We ran DFT (LDA) on the (11$\bar{2}$0) ordered Sc$_{2}$Ga$_{0.5}$Al$_{0.5}$N surface (P$\bar{6}$m2, No. 187) (4.8 Å film) and found that its N(E) within ~0.2 eV of E$_{F}$ is 0.876 states/eV per atom. We ran DFT-HSE06 on a neutral vacant Ag site in AgF$_{2}$H (R$\bar{3}$m, No. 166) (32-atom cell) and found that its calculated widest band gap in the vicinity of the Fermi level is 3.047 eV, its net spin magnetic moment per cell is 0.999 Bohr magnetons and its highest spin moment of any atom is 0.242 Bohr magnetons. When a neutral Te-on-Zn antisite (site 2 of 5) in Zn5S3Te2 (Cm) (30-atom cell, from the pure elements) is calculated with r2SCAN+D4+SOC (remark: doubtful: it includes the strain energy of another functional's geometry), the formation enthalpy is 3.15 eV. We ran TASK on a sheet of Bi2OS2 (C2/m) (1 layer) and found that its calculated minimum direct energy gap is 2.997 eV. Experimentally, bulk Bi2OS2 (tetragonal layered, CeOBiS2 type, P4/nmm) has a band gap of 0.99 eV (powder, diffuse reflectance). When the (1 0 0) ordered Mg$_{0.5}$Hg$_{0.5}$Te surface (Pmn2$_{1}$, No. 31) (6.9 Å film) is calculated with WC, the electron affinity is 3.51 eV. When a neutral vacant K site (site 2 of 3) in ordered Cs$_{0.5}$K$_{1.5}$AuSb (Pm, No. 6) (32-atom cell) is calculated with DFT-PBEsol, the net spin magnetic moment per cell is 1 Bohr magnetons and the highest spin moment of any atom is 0.072 Bohr magnetons. When In incorporated on the Ta sublattice in O$_{6}$Sr$_{2}$TaZr (P$\bar{1}$, No. 2) (1 in 4) is calculated with DFT-HSE06, the N(E) within ~0.4 eV of E$_{F}$ is 0.127 states/eV per atom. We ran MACE-MPA-0 (machine-learned potential) on LaPd$_{2}$Sc (P4/mmm, No. 123) and found that its compression modulus is 72 GPa. When a neutral Zn antisite on the Pt site in CuPt$_{2}$Zn (P4/mmm, No. 123) (32-atom cell) is calculated with rSCAN, the N(E) within ~0.4 eV of E$_{F}$ is 0.395 states/eV per atom. When La8Sb3As2S3 (C2/m) is calculated with MS1, the average volume per atom is 30.1 Å³ per atom. We ran DFT-HSE06 on the (100) surface of Pt2Ni2Cu5Al (C2) (4.2 Å film) and found that its work function Φ is 4.96 eV. We ran DFT-r2SCAN on Se incorporated on the S sublattice (site 3 of 3) in S$_{5}$TeZn$_{6}$ (R3, No. 146) (1 in 20) and found that its cell parameter a is 6.752 Å, its unit-cell edge length c is 19.21 Å, its ⟨d$_{NN}$⟩ (dopant site, 4-fold coordination) is 2.434 Å and its relative change in volume per atom is 0.648 %. We ran DFT-HSE06 on the (1 1 0) PtTa surface (Pmma, No. 51) (8.7 Å film) (remark: doubtful: it includes the strain energy of another functional's geometry) and found that its surface energy is 2.88 J m-2. We ran PET-OMat-S (machine-learned potential) on As incorporated on the Sc sublattice in thortveitite (O$_{7}$Sc$_{2}$Si$_{2}$) (1 in 8) and found that its substitution energy is 7.24 eV. We ran DFT-PBEsol on Na4In3RhSe8 (R-3m) (remark: doubtful) and found that its orientationally averaged electronic relative permittivity ε$_{r}$,∞ is 8.636 and its n$_{∞}$ (orientational average) is 2.939. We ran DFT-PBEsol on In2AlGa2P4As (Cm) and found that its electron effective mass m* is 0.09 m₀. When Si incorporated on the As sublattice in As$_{2}$BaO$_{8}$Zr (P$\bar{3}$, No. 147) (1 in 6) is calculated with DFT-PBEsol, the net spin magnetic moment per cell is 1 Bohr magnetons and the highest spin moment of any atom is 0.332 Bohr magnetons. We ran PBEsol+D3 on a sheet of InBr3 (C2/m) (3 layers) and found that its cleavage energy E$_{cl}$ is 0.25 J m-2. We ran DFT-r2SCAN on Li incorporated on the Cd sublattice (site 1 of 5) in ordered CdS$_{0.2}$Te$_{0.8}$ (Cm, No. 8) (1 in 15) and found that its calculated widest band gap in the vicinity of the Fermi level is 0.753 eV and its calculated HOMO-LUMO gap is 0.000 eV. We ran DFT-HSE06 on the (10$\bar{1}$0) La$_{6}$RhSn$_{2}$ surface (P$\bar{6}$2m, No. 189) (22.0 Å film) and found that its work function Φ is 2.41 eV. When Sb substituting for Sn in Sn2GeSiO8 (C2) (1 in 4) is calculated with DFT-r2SCAN, the calculated widest band gap in the vicinity of the Fermi level is 1.581 eV and the calculated HOMO-LUMO gap is 0.669 eV. We ran r2SCAN+SOC on Ca$_{2}$Cu$_{4}$MgSi$_{3}$ (P$\bar{4}$m2, No. 115) and found that its N(E) within ~0.4 eV of E$_{F}$ is 0.366 states/eV per atom. When a neutral vacant S site (site 1 of 2) in Mo$_{3}$S$_{2}$Se$_{6}$Ti (P3m1, No. 156) (48-atom cell) is calculated with MS-PBEl, the N(E) within ~0.4 eV of E$_{F}$ is 0.166 states/eV per atom. When La incorporated on the Ca sublattice in Ca$_{2}$Ir$_{3}$RuSi$_{4}$ (P$\bar{4}$m2, No. 115) (1 in 8) is calculated with DFT-r2SCAN, the N(E) within ~0.4 eV of E$_{F}$ is 0.430 states/eV per atom. We ran SG4 on Ag2ZnZrSe4 (Fmm2) and found that its energy at which optical absorption first reaches 10 per micrometre is 2.029 eV, its reflectivity R(λ = 589 nm) is 37.55 %, its refractive index at 589 nm is 4.049, its extinction coefficient k at 589 nm is 0.664, its refractive index at 193 nm is 1.903 and its extinction coefficient k at 193 nm is 1.491. We ran DFT-HSE06 on a neutral vacant F site in Cl$_{2}$FRb (P4/mmm, No. 123) (32-atom cell, from the pure elements) and found that its formation enthalpy is 2.40 eV. We ran WC on ordered Cd$_{0.5}$Hg$_{0.5}$Te (Pmn2$_{1}$, No. 31) (remark: doubtful: it includes the strain energy of another functional's geometry) and found that its enthalpy of formation is -0.20 eV per atom. We ran MACE-MPA-0 (machine-learned potential) on the (10$\bar{1}$0) Mo$_{2}$Ta$_{3}$W$_{4}$ surface (P$\bar{3}$m1, No. 164) (7.8 Å film) and found that its surface energy is 3.28 J m-2. When the (0 0 1) GeMgN$_{2}$ surface (P2$_{1}$/c, No. 14) (8.3 Å film) is calculated with DFT-HSE06, the calculated bandgap is 2.23 eV. As measured, GeMgN2 (Pna21) has a band gap of 4.28 eV (film, optical transmittance). When the (10$\bar{1}$0) Ni$_{3}$Sc$_{2}$Si surface (P6$_{3}$/mmc, No. 194) (4.3 Å film) is calculated with DFT-HSE06, the work function Φ is 3.48 eV. When the (1 1 0) PdRh$_{2}$Ru surface (P4/mmm, No. 123) (7.6 Å film) is calculated with mTASK, the N(E) within ~0.2 eV of E$_{F}$ is 1.143 states/eV per atom. When the (1 0 0) Ag$_{2}$Cu$_{3}$ surface (P4/mmm, No. 123) (6.9 Å film) is calculated with DFT-PBEsol, the work function Φ is 4.35 eV.